Crystal & Space group & Theory & Remark & Result & lab value \\
\hline
HfB2O5 & P21/c & BLYP & - & length of lattice vector a 4.465 Å; b 7.010 Å; cell parameter along the c axis 9.109 Å; angle β between lattice vectors a and c 90.55 degrees & a = 4.384, b = 6.905, c = 8.973 Å (X-ray diffraction, on the paper's own axes) \\
La2Zr2O7 & Fd-3m & r2SCAN0 & - & length of lattice vector a 10.770 Å & a = 10.868 Å (pyrochlore, powder, XRD Rietveld refinement) \\
LaCuOSe & P4/nmm, #129 & DFT (PBEsol) & - & ΔH$_{f}$ -2.0 eV/atom & - \\
Cs2ZnSn3Se8 & P212121 & rev-vdW-DF2 & - & volume per atom 32 Å^3/atom & volume = 32.44 Å³/atom (293 K, diffraction) \\
bcc Fe & Im$\bar{3}$m, #229 & hybrid DFT (HSE06) & - & Fe spin moment 3.10 μ_B & ordered moment = 2.2 μB (bcc, for Fe, 0 K, neutron diffraction) \\
3R-AgGaO$_{2}$ & - & r2SCAN0 & - & elastic stiffness coefficient c$_{33}$ 486 GPa; elastic stiffness coefficient c$_{44}$ 10.4 GPa; elastic stiffness coefficient c$_{66}$ 88.9 GPa & - \\
Mo & Im-3m & SCAN & - & compression modulus 278 GPa & bulk modulus = 261.2 GPa (bcc, polycrystal, 298 K) \\
CaC2-type KO$_{2}$ & - & r2SCANh & - & volume per atom 17 Å^3/atom & volume = 18.16 Å³/atom (diffraction) \\
CdCl2-type MnCl$_{2}$ & - & vdW-DF2 & - & Mn spin moment 4.39 μ_B & - \\
palladium selenide (PdSe) & P4$_{2}$/mbc, #135 & r2SCAN-L & - & length of lattice vector a 11.767 Å; cell parameter along the c axis 7.105 Å & a = 11.565, c = 6.998 Å (153 K, diffraction) \\
L12 TmIn$_{3}$ & - & HSE06+D3 & - & volume per atom 23 Å^3/atom & volume = 22.10 Å³/atom (diffraction) \\
high-temperature monoclinic Bi$_{2}$MoO$_{6}$ & - & BLYP & it relaxed far from the starting structure & volume per atom 17 Å^3/atom & Bi2MoO6 (Pca21): volume = 13.64 Å³/atom (diffraction) \\
NbIr intermetallic & P4/mmm, #123 & r2SCAN+rVV10 & - & elastic stiffness coefficient c$_{33}$ 484 GPa; elastic stiffness coefficient c$_{44}$ 142 GPa; elastic stiffness coefficient c$_{66}$ 50.7 GPa & - \\
ruthenium oxide (RuO$_{2}$) & P4$_{2}$/mnm, #136 & revPBE & without LO-TO splitting & highest phonon wavenumber at q = 0 (without LO–TO splitting) 661 cm⁻¹ & highest zone-centre phonon = 716 cm⁻¹ (rutile, single crystal, B2g, highest of Raman-active modes only, Raman scattering) \\
Ba2SmInSe5 & Cmc21 & SCAN & - & ΔH$_{f}$ -1.9 eV/atom & - \\
rocksalt SnTe & - & DFT (PBE) & - & length of lattice vector a 6.409 Å & a = 6.28 Å (cubic) \\
phenakite-type Li$_{2}$MoO$_{4}$ & - & DFT (LDA) & of the electrons alone, at long wavelengths & refr. index 1.74; birefringence magnitude 0.00146 & - \\
half-Heusler LuPtBi & - & DFT (LDA) & - & longitudinal acoustic velocity (v$_{L}$) 3.57 km/s; transverse speed of sound 1.86 km/s; Debye temperature θ$_{D}$ 217 K & Debye temperature = 190 K (cubic half-Heusler, calorimetric, specific heat) \\
niobium selenide (NbSe$_{3}$) & P2$_{1}$/m, #11 & vdW-DF3-opt2 & - & ΔH$_{f}$ -0.7 eV/atom & - \\
tetragonal BaMoO$_{4}$ & - & vdW-DF3-opt2 & without LO-TO splitting & highest phonon wavenumber at q = 0 (without LO–TO splitting) 880 cm⁻¹ & highest zone-centre phonon = 892 cm⁻¹ (spontaneous Raman) \\
tetragonal ZnF$_{2}$ & - & revPBE & the highest of several in any direction & longitudinal-optical (LO) phonon frequency at the Brillouin zone center 443 cm⁻¹ & - \\
rhodium silicide (RhSi) & P2$_{1}$/c, #14 & BLYP & - & calculated energy gap 0.0 eV & - \\
thallium chloride (TlCl) & Pm$\bar{3}$m, #221 & B3LYP & - & volume per atom 31 Å^3/atom & volume = 29.68 Å³/atom (diffraction) \\
cotunnite-type SrH2 & Pnma & B3LYP & - & calculated lowest direct bandgap 5.54 eV & - \\